Calculated properties

rhombohedral bismuth(III) selenide (space group R-3m) ((0001) in-plane biaxial strain of -2%) was studied in optB88-vdW, where its volume equals 29.8 Å³ per atom. Measurements on unstrained Bi2Se3 (R-3m) find a volume of 28.38 Å³/atom (diffraction).
Within SCAN, AlPt3 (space group Pm-3m) (remark: doubtful: it includes the strain energy of another functional's geometry) is found to have an energy of formation of -0.86 eV per atom. When AlPt3 (P4/mbm) is measured, the formation enthalpy is -280 kJ/mol (quoted from the de Boer 1988 and Pretorius 1991 compilations).
Hg4SnSe4Te (space group R3m) was studied in DFT-PBE, where its volume equals 26.0 Å³ per atom.
TaNbCo4 (space group R-3m) was studied in PET-OMat-S (machine-learned potential) (remark: without LO-TO splitting), where its top optical phonon equals 357 cm⁻¹.
Cr2O3 (space group R-3c) (-2.25% uniaxial strain along [0001]) was studied in DFT-PBEsol, where its lattice constant a equals 4.894 Å, its lattice constant c equals 13.43 Å, its density equals 5.437 g/cm³, its mean distance to the nearest neighbour equals 1.938 Å, its shortest distance from Cr to its first shell of neighbours equals 1.938 Å and its longest distance from Cr to its first shell of neighbours equals 1.995 Å. Measurements on unstrained Cr2O3 (R-3c) find a = 4.93, c = 13.51 Å. Measurements on unstrained Cr2O3 (eskolaite, R-3c) find a density of 5.22 g/cm³.
Within CHGNet 0.3.0 (machine-learned potential), YScSi2O7 (space group C2) ((001) in-plane biaxial strain of +2%) is found to have a volume of 12.7 Å³ per atom.
Within PBE0@PBE, InGaAl2O6 (space group Cm) (+4.5% biaxial strain in (010), no Poisson relaxation) is found to have a calculated band gap of 4.56 eV.
Ce2NiSi3 (space group P-6m2) was studied in DFT-PBEsol, where its volume equals 18.5 Å³ per atom.
Within MACE-MPA-0 (machine-learned potential), MgZrBi2 (space group R-3m) (+1% uniaxial deformation along [0001]) is found to have a volume of 27.6 Å³ per atom.
GaAlSe3 (space group Imma) was studied in DFT-PBEsol, where its energy of formation equals -0.50 eV per atom.
WMoN2 (space group P3m1) (-1.5% biaxial strain in the (0001) plane) was studied in DFT-PBE, where its strain normal to the (0001) plane equals 0.843 %.
Rb2KVF6 (space group Fm-3m) was studied in DFT-PBEsol, where its lattice constant a equals 8.845 Å, its density equals 3.600 g/cm³, its mean distance to the nearest neighbour equals 2.231 Å, its shortest distance from Rb to its first shell of neighbours equals 3.139 Å and its longest distance from Rb to its first shell of neighbours equals 3.139 Å. In experiments on it, a = 8.855 Å (elpasolite, powder diffraction) and the density is 3.59 g/cm³ (elpasolite, powder).
Within DFT-PBE, YNbO4 (yttrium niobate) (space group P-4m2) (remark: doubtful) is found to have a mean electron mass of 0.65 electron masses.
Zn2GaIn3O8 (space group R-3m) ((0001) in-plane biaxial strain of +1.2%) was studied in HSE06@PBE, where its calculated band gap equals 2.89 eV.
Within BLYP+D3(BJ), Cu2InGaO4 (space group P-6m2) is found to have a mean electron mass of 0.44 electron masses.
mikasaite (Fe2S3O12) was studied in DFT-PBEsol, where its volume equals 13.0 Å³ per atom. In the lab, Fe2S3O12 (R-3) shows a volume of 12.75 Å³/atom (diffraction).
GeSi3C3Sn (space group Pmm2) (-3% uniaxial deformation along [100]) was studied in DFT-PBE (remark: doubtful), where its energy relative to the unstrained cell equals 10.26 meV/atom.
Within GLLB-SC, CdHg5Te6 (space group C2) is found to have a mean electron mass of 0.32 electron masses.
Within DFT-PBEsol, In3Al2P2As3 (space group R3m) is found to have a calculated band gap of 0.55 eV.
BaCa3O4 (space group C2/m) ((010) in-plane biaxial strain of -0.75%) was studied in DFT-PBEsol, where its lattice constant a equals 11.54 Å, its lattice constant b equals 3.503 Å, its lattice constant c equals 6.139 Å, its density equals 4.372 g/cm³, its mean distance to the nearest neighbour equals 2.368 Å and its shortest distance from Ba to its first shell of neighbours equals 2.601 Å.
Within DFT-PBE, a freestanding sheet of MoSSe (biaxial in-plane strain ε = +2%) (remark: without LO-TO splitting) is found to have a top optical phonon of 419 cm⁻¹.
Within DFT-PBEsol, SnSiO4 (space group P2) (-0.75% uniaxial deformation along [010]) is found to have a lattice constant a of 5.755 Å, a lattice constant b of 4.948 Å, a lattice constant c of 9.334 Å, a density of 3.953 g/cm³, a mean distance to the nearest neighbour of 1.716 Å and a shortest distance from Sn to its first shell of neighbours of 1.930 Å.
Within GFN1-xTB (tight binding), a freestanding sheet of WMoSe4 (biaxial in-plane strain ε = +3%) is found to have a mean electron mass of 0.51 electron masses.
Within DFT (r2SCAN), half-Heusler MgCuSb (space group F-43m) ((001) in-plane biaxial strain of -0.75%) is found to have a calculated band gap of 0.00 eV.
Within DFT-PBEsol, ZnGaPS (space group R3m) is found to have a volume of 19.7 Å³ per atom.
CrSSe (space group P3m1) (-4.5% biaxial strain in (0001), no Poisson relaxation) was studied in rev-vdW-DF2, where its density of states within about 0.2 eV of the Fermi level equals 0.671 states/eV per atom, its mean Fermi velocity equals 2.954 10⁵ m/s, its spin polarisation near the Fermi level equals 66.59 %, its largest spin moment on one atom equals 2.200 μB, its energy relative to the unstrained cell equals 42.30 meV/atom and its mean in-plane stress, positive in tension equals -8.507 GPa.
Within EAM (force field), CoFePt2Ni4 (space group Pmmm) ((001) in-plane biaxial strain of -0.8%) is found to have a volume of 11.5 Å³ per atom.
In2GaAlS6 (space group R3) was studied in SevenNet-l3i5+D3(BJ) (machine-learned potential), where its bulk modulus equals 83 GPa.
Ge2V2Te5 (space group P3m1) was studied in vdW-DF-C09, where its net moment equals 0.49 μB per atom.
A sheet of TiSeTe was studied in revPBE (remark: doubtful), where its work function equals 4.61 eV.
Ta3S4 (space group C2/m) (+1% uniaxial deformation along [100]) was studied in DFT-PBE, where its volume equals 17.6 Å³ per atom.
Within PET-OMat-S (machine-learned potential), InB4AlN6 (space group P3m1) (remark: without LO-TO splitting) is found to have a top optical phonon of 1198 cm⁻¹.